Simulation summary

| Compound | Symmetry | Case | Method | Remark | Result | measured |
|---|---|---|---|---|---|---|
| CdSiAsP | P-4 | 2 + 2 superlattice | SevenNet-l3i5+D3(BJ) (machine-learned potential) | - | formation enthalpy -0.14 eV per atom | - |
| ordered Mg₀.₅Cd₀.₅Se | C2/m, No. 12 | - | MACE-MPA-0 (machine-learned potential) | - | formation enthalpy -0.85 eV per atom | - |
| MoNi3 | P4/mmm | - | GGA-PBEsol | doubtful | net spin moment 0.11 μB/atom | - |
| Sc₂MnFeCoAl | P2₁/m, No. 11 | 1 + 1 superlattice | GGA-PBEsol | - | net spin moment 0.43 μB/atom | - |
| SrH2S2 | - | sheet, two layers, parallel, H over Sr | LDA | - | interlayer binding energy of the bilayer 0.137 J/m2 | - |
| BaLaCuSe₃ | P2₁/m, No. 11 | - | r²SCAN | - | hole effective mass mh* harmonically averaged over directions 1.358 m₀ | - |
| TaNb₅ | P3̄m1, No. 164 | - | SOGGA | - | atomic volume 17.4 Å³/atom | - |
| FeCo₄ZnGa₂ | P4/mmm, No. 123 | - | SevenNet-l3i5 (machine-learned potential) | - | G_VRH 52.85 GPa; Hill Young's modulus EH 144.2 GPa; c11 290.7 GPa; c12 82.90 GPa; c13 162.4 GPa; c33 204.1 GPa | - |
| LaPdGa₂Ge | Imm2, No. 44 | - | v2-sregTM | - | near-Fermi-level density of states (DOS, window half-width ≈ 0.4 eV) 0.271 states/eV per atom | - |
| Zr3SiC | Cmcm | - | r²SCAN | - | near-Fermi-level density of states (DOS, window half-width ≈ 0.4 eV) 0.574 states/eV per atom | - |
| ordered ZrIn₀.₅Al₀.₅ | Cmmm, No. 65 | - | HSE | - | computed bandgap energy 0.00 eV | - |
| Gd₂MoO₂ | I4/mmm, No. 139 | - | rMS-RPBEl | - | formation enthalpy -1.48 eV per atom | - |
| InGaP2 | P-421m | 2 + 2 superlattice | mBJ | - | electron effective mass m* 0.37 m₀ | InGaP2 (alloy, F-43m): electron mass 0.092 m_e (film, optically detected cyclotron resonance) |
| Sr4CdInSi2 | Pmm2 | 1 + 1 superlattice | GGA-PBEsol | - | atomic volume 30.8 Å³/atom | - |
| BaAgSb | P6₃/mmc, No. 194 | - | revPBE0 | - | atomic volume 32.5 Å³/atom | volume 30.99 Å³/atom (diffraction) |
| Hf₂RuRh | P4/mmm, No. 123 | 1 + 1 superlattice | LDA | - | atomic volume 16.3 Å³/atom | - |
| Nb₂Cd₃Ir₃ | R3̄m, No. 166 | 2 + 2 superlattice | optPBE-vdW | - | near-Fermi-level density of states (DOS, window half-width ≈ 0.4 eV) 0.558 states/eV per atom | - |
| ordered PbHf₀.₅Zr₀.₅O₃ | Amm2, No. 38 | 1 + 1 superlattice | vdW-DF-C09 | - | hole effective mass mh* harmonically averaged over directions 0.583 m₀ | - |
| MgYCuAs₂ | P3m1, No. 156 | - | vdW-DF2 | - | electron effective mass m* 0.63 m₀ | - |
| CoNiCuAl₃ | Pmmm, No. 47 | 1 + 1 superlattice | r²SCAN | - | near-Fermi-level density of states (DOS, window half-width ≈ 0.4 eV) 0.338 states/eV per atom; spin polarisation in the vicinity of the Fermi level -12.07 %; largest single-site spin moment (m_max) 0.876 μB | - |
| CuAgAs₂S₂ | Pmc2₁, No. 26 | 1 + 1 superlattice | MS2 | doubtful: the gap is so narrow that the bands may be crossed or inverted | computed bandgap energy 0.05 eV | - |
| Hf₂OsAl₃ | P6₃/mmc, No. 194 | - | LDA | - | near-Fermi-level density of states (DOS, window half-width ≈ 0.4 eV) 0.655 states/eV per atom | - |
| ordered GeSe₀.₅Te₀.₅ | - | nanosheet, two layers, turned 180°, Se over Te | mTASK | doubtful | VBM depth below vacuum 2.72 eV | - |
| FeCoNi2 | P4/mmm | - | AM05 | - | net spin moment 1.39 μB/atom | - |
| Li₂RuIrNi₂Ga₂ | P4̄m2, No. 115 | 1 + 1 superlattice | SevenNet-l3i5 (machine-learned potential) | - | formation enthalpy -0.28 eV per atom | - |
| HgZn₂SeTe₂ | C222, No. 21 | - | HSE | - | atomic volume 26.0 Å³/atom | - |
| Li4SiGeTe6 | Pmm2 | 2 + 2 superlattice | optB88-vdW | doubtful: it includes the strain energy of another functional's geometry | formation enthalpy -0.57 eV per atom | - |
| Ni₂BC | Amm2, No. 38 | 1 + 1 superlattice | MS-B86bl | - | atomic volume 8.0 Å³/atom | - |
| CoAgPtNiAl4 | Pmmm | 1 + 1 superlattice | optB88-vdW | doubtful: it includes the strain energy of another functional's geometry | formation enthalpy -0.55 eV per atom | - |
| Zr2Ti2IrCu | Pmm2 | 2 + 2 superlattice | r²SCAN | - | near-Fermi-level density of states (DOS, window half-width ≈ 0.4 eV) 0.751 states/eV per atom | - |
| Ti₂Nb₂MoCo₃ | P4/mmm, No. 123 | 4 + 4 superlattice | r²SCAN | - | computed bandgap energy 0.00 eV | - |
| ordered Zn₀.₅Cd₀.₅S₀.₅Se₀.₂₅Te₀.₂₅ | C2, No. 5 | 1 + 1 superlattice | DD-RSH-CAM | - | strong-absorption onset (α = 10 μm⁻¹) 3.505 eV; 589 nm reflectivity 20.11 %; index of refraction at 589 nm 2.626; k (589 nm) 0.003; index of refraction at 193 nm 2.634; k (193 nm) 1.820 | - |